{"formula": "Ta3W3Mo2", "sg": "Immm", "case": "+1.2% uniaxial strain along [001]", "xc": "HSE06", "mean atomic volume [Å^3/atom]": 16.5}
{"formula": "Mn-Fe-Pt compound MnFe3Pt", "sg": "I4mm", "xc": "PBEsol", "mean atomic volume [Å^3/atom]": 12.2}
{"formula": "SrTiH4 (strontium titanium hydride)", "sg": "R-3m", "case": "under an applied pressure of 2 GPa", "xc": "r²SCAN+SOC", "mean atomic volume [Å^3/atom]": 10.4}
{"formula": "Al2In3BP6", "sg": "P3m1", "case": "under an applied pressure of 6 GPa", "xc": "HSE06", "mean atomic volume [Å^3/atom]": 20.2}
{"formula": "vacancy-ordered double perovskite cesium tellurium bromide", "sg": "Fm-3m", "xc": "PBEsol", "mean atomic volume [Å^3/atom]": 35.7, "measured": "volume = 35.71 Å³/atom (diffraction)"}
{"formula": "Mg3Pt2In2", "sg": "R-3m", "xc": "r2SCAN", "mean atomic volume [Å^3/atom]": 19.2}
{"formula": "Fe-Zn-Al compound FeZn2Al6", "sg": "P-62m", "case": "-1% equibiaxial strain in (0001)", "xc": "r2SCAN", "mean atomic volume [Å^3/atom]": 14.4}
{"formula": "Ru-Cu-Al compound RuCuAl2", "sg": "P4/mmm", "xc": "r2SCAN", "mean atomic volume [Å^3/atom]": 13.1}
{"formula": "SrMnCdP (strontium manganese cadmium phosphide)", "sg": "P4/nmm", "xc": "r2SCAN", "mean atomic volume [Å^3/atom]": 24.4}
{"formula": "C16H10ZnN4S4", "sg": "C2", "case": "+2% biaxial strain in the (010) plane", "xc": "MACE-MPA-0+D3(BJ) (machine-learned potential)", "mean atomic volume [Å^3/atom]": 12.5}
{"formula": "Hf-Pd compound HfPd8", "sg": "I4/mmm", "case": "+1% axial strain in the [001] direction", "xc": "PET-OMat-S (machine-learned potential)", "mean atomic volume [Å^3/atom]": 15.7}
{"formula": "Zr-Ir-Cu-Al compound ZrIrCuAl", "sg": "P-43m", "xc": "PET-OMat-S (machine-learned potential)", "mean atomic volume [Å^3/atom]": 15.9}
{"formula": "β-NaFeO2-type magnesium silicon nitride", "case": "under an applied pressure of 4 GPa", "xc": "PET-OMAD-S (machine-learned potential)", "mean atomic volume [Å^3/atom]": 10.4}
{"formula": "Mg7Ga", "sg": "P-6m2", "xc": "r2SCAN", "mean atomic volume [Å^3/atom]": 21.3}
{"formula": "Sc-Ag-Zn compound Sc5Ag4Zn", "sg": "P4/mmm", "xc": "HSEsol", "mean atomic volume [Å^3/atom]": 19.3}
{"formula": "krypton (Kr)", "sg": "Fm-3m", "xc": "LDA", "mean atomic volume [Å^3/atom]": 37.7}
{"formula": "Sc-Co-Zn compound Sc3Co2Zn", "sg": "P4/mmm", "xc": "PET-OMat-S (machine-learned potential)", "mean atomic volume [Å^3/atom]": 16.4}
{"formula": "Sc2RuPt", "sg": "Fm-3m", "xc": "PET-OMat-S (machine-learned potential)", "mean atomic volume [Å^3/atom]": 17.1}
{"formula": "Zn3Cu2PdSc2Hf", "sg": "Amm2", "case": "-0.75% equibiaxial strain in (001)", "xc": "PET-OMat-S (machine-learned potential)", "mean atomic volume [Å^3/atom]": 16.5}
{"formula": "CrPd4Au3", "sg": "I4/mmm", "case": "spins alternating (101) planes", "xc": "PBEsol", "mean atomic volume [Å^3/atom]": 15.3}
{"formula": "Hg2Mg2S3Te", "sg": "Cm", "xc": "PBEsol", "mean atomic volume [Å^3/atom]": 26.2}
{"formula": "Cs2RhF6 (cesium rhodium fluoride)", "sg": "P-3m1", "xc": "SevenNet-l3i5 (machine-learned potential)", "mean atomic volume [Å^3/atom]": 20.0}
{"formula": "Fr2NiF6 (francium nickel fluoride)", "sg": "Fm-3m", "case": "+1.5% equibiaxial strain in (001)", "xc": "PBEsol", "mean atomic volume [Å^3/atom]": 20.6}
{"formula": "Pt-Cu compound Pt3Cu2", "sg": "R-3m", "case": "under an applied pressure of 5 GPa", "xc": "PBEsol", "mean atomic volume [Å^3/atom]": 13.5}
{"formula": "ScTi2As (scandium titanium arsenide)", "sg": "Cmcm", "xc": "r2SCAN", "mean atomic volume [Å^3/atom]": 18.1}
{"formula": "SnMg5Se4Te2", "sg": "Pmm2", "xc": "r2SCAN", "mean atomic volume [Å^3/atom]": 24.2}
{"formula": "HfZrTiTe6 (hafnium zirconium titanium telluride)", "sg": "Cm", "case": "-1% axial strain in the [010] direction", "xc": "r²SCAN+D3(BJ)", "mean atomic volume [Å^3/atom]": 29.4}
{"formula": "NbHfCGe", "sg": "P-3m1", "case": "-2.4% equibiaxial strain in (11-20)", "xc": "PBEsol", "mean atomic volume [Å^3/atom]": 14.4}
{"formula": "C9H3BCl4F2N2", "sg": "P-1", "case": "at 1.5 GPa", "xc": "r²SCAN+D4", "mean atomic volume [Å^3/atom]": 12.3, "measured": "C9H3BCl4F2N2 (P-1) at ambient pressure: volume = 13.74 Å³/atom (90 K, diffraction)"}
{"formula": "Ni-Al compound Ni3Al5", "sg": "C2/m", "case": "+1.5% equibiaxial strain in (001)", "xc": "PET-OMat-S (machine-learned potential)", "mean atomic volume [Å^3/atom]": 13.5}
{"formula": "stannite Cu2CdGeSe4", "sg": "I-42m", "case": "-4.5% biaxial strain in the (100) plane", "xc": "PET-OMat-S+D3(BJ) (machine-learned potential)", "mean atomic volume [Å^3/atom]": 22.1}
{"formula": "Cd3SSe2", "sg": "P3m1", "xc": "r2SCAN", "mean atomic volume [Å^3/atom]": 27.7}